Computed values

With PET-OMAD-S (machine-learned potential), we obtain for monoclinic hafnium disilicide (space group P21/m) a V/N of 15.9 Å^3/atom. Experiment gives HfSi2 (Cmcm) a volume of 16.23 Å³/atom (diffraction).
With rev-vdW-DF2, we obtain for a sheet of SnSSe (space group P63mc) (1 layer) a reciprocal of the direction-averaged inverse hole effective mass of 0.350 m₀.
Calculations on a slab cut parallel to the (0001) plane of germanium nitride (thickness ≈ 8 Å) with HSEsol yield an ionization energy of 6.82 eV.
Calculations on the (100) orthorhombic La3Cu2Sn2 surface (space group Immm) (d_slab = 6.6 Å) with r²SCAN yield a WF of 3.54 eV.